DFT results

According to GW (G₀W₀@PBEsol), O3-ScNaO2 has a theoretical bandgap energy of 6.49 eV.
According to DFT-PBE, WHfSiC (Pmmm, No. 47) has a theoretical bandgap energy of 0.00 eV.
According to DFT-r2SCAN, ordered Sn0.25Ge0.375Si0.375 (Cm, No. 8) (uniaxial strain ∥ [100]: -2.4%) has a theoretical bandgap energy of 0.00 eV.
According to PBE+D3(BJ), ordered MoSe1.5Te0.5 (P3m1, No. 156) (ε_biax = -1.2% in the (0001) plane) has a theoretical bandgap energy of 0.40 eV. Measurements on MoSe1.5Te0.5 (alloy, P63/mmc) find an optical gap of 1.42 eV (1 layer, photoluminescence peak).